Compound & Space group & Case & Method & Remark & Result & observed \\
\hline
YNbN2S & P-6m2 & -0.5% uniaxial strain along [0001] & PBEsol & - & lowest optical phonon at the zone centre (negative if imaginary) 74.95 cm⁻¹ & - \\
Sn$_{2}$HfGeN$_{4}$ & Cm & uniaxial strain ∥ [100]: +2.25% & PET-OMat-S (machine-learned potential) & - & volume 16.1 Å³ per atom & - \\
WPtSe4 & P2/m & - & rev-vdW-DF2 & - & density of states within about 0.2 eV of the Fermi level 0.515 states/eV per atom & - \\
beta-GaN & - & +1.2% (001) biaxial strain & PBEsol & - & volume 11.5 Å³ per atom & unstrained GaN (P63mc): volume 11.52 Å³/atom (diffraction) \\
Hf$_{6}$GaPb & Pm$\bar{3}$ & - & MACE-MPA-0 (machine-learned potential) & - & bulk modulus 85 GPa & - \\
ordered Mg$_{0.5}$Zn$_{0.5}$O & R$\bar{3}$m & ε$_{biax}$ = -1.5% in the (0001) plane, all other strains zero & MACE-MPA-0 (machine-learned potential) & without LO-TO splitting & highest zone-center phonon frequency 533 cm⁻¹ & - \\
orthorhombic GeS & Pnma & +3% biaxial strain in the (100) plane & PBEsol & - & mean electron effective mass 0.30 electron masses & - \\
MoO$_{3}$ & - & sheet & HSE06 & - & calculated band gap 3.14 eV & - \\
SbAlNP & R3m & - & PBE & - & density 4.269 g/cm³; mean distance to the nearest neighbour 2.144 Å; lattice constant a 3.976 Å; lattice constant c 16.52 Å; mean distance from the Sb site to its 4 nearest neighbours 2.372 Å & - \\
tetragonal K2SnCl6 & P4/mnc & +3.6% biaxial strain in the (001) plane & PBE+D3(BJ) & - & calculated band gap 2.66 eV & - \\
TiNiAl2 & I4/mmm & - & BLYP & - & net magnetic moment 0.29 μB per atom & - \\
Ba$_{3}$CaCo$_{2}$O$_{6}$ & Cm & - & PBE+U & - & net magnetic moment 0.00 μB per atom & - \\
cadmoselite (CdSe) & - & -0.8% (0001) biaxial strain & PET-MAD-S 1.6 (machine-learned potential) & - & energy relative to the unstrained cell 0.907 meV/atom; mean in-plane stress, positive in tension -0.632 GPa & - \\
K2PbF4 & I4/mmm & - & MACE-MPA-0 (machine-learned potential) & without LO-TO splitting & highest zone-center phonon frequency 344 cm⁻¹ & - \\
YIn2N3 & P-3m1 & on the lattice of YSc2N3 & PBE & without LO-TO splitting & highest zone-center phonon frequency 606 cm⁻¹ & - \\
ScMn$_{6}$Sn$_{6}$ & P6/mmm & - & SevenNet-0 (machine-learned potential) & - & volume 17.5 Å³ per atom & - \\
BAl$_{2}$AsSb$_{2}$ & P3m1 & - & PET-OMAD-S (machine-learned potential) & - & bulk modulus 66 GPa & - \\
PbGe & F$\bar{4}$3m & - & LDA & - & volume 30.4 Å³ per atom & - \\
IrCo$_{3}$ & Cmmm & +3% (001) biaxial strain & PBEsol & - & density of states within about 0.2 eV of the Fermi level 1.315 states/eV per atom; mean Fermi velocity 2.959 10⁵ m/s; spin polarisation near the Fermi level -47.79 %; largest spin moment on one atom 1.900 μB; energy relative to the unstrained cell 28.18 meV/atom; mean in-plane stress, positive in tension 12.84 GPa & - \\
KScAg$_{4}$O$_{4}$ & I$\bar{4}$m2 & - & r2SCAN & - & mean electron effective mass 0.39 electron masses & - \\
BiTe & Fm-3m & - & PET-OMat-S (machine-learned potential) & doubtful: it includes the strain energy of another functional's geometry & formation energy -0.02 eV per atom & BiTe (P-3m1): formation enthalpy -34 kJ/mol, or -0.1762 eV/atom (298 K, EMF of concentration cells) \\
WSe$_{2}$ & - & sheet & rev-vdW-DF2 & - & electron affinity 3.60 eV & - \\
SiSn & Fmmm & -2.4% biaxial strain in the (010) plane & PET-OMat-S (machine-learned potential) & - & energy relative to the unstrained cell 10.84 meV/atom; mean in-plane stress, positive in tension -2.500 GPa & - \\
Ni$_{2}$BiSb & P$\bar{6}$m2 & - & SevenNet-0 (machine-learned potential) & - & volume 18.6 Å³ per atom & - \\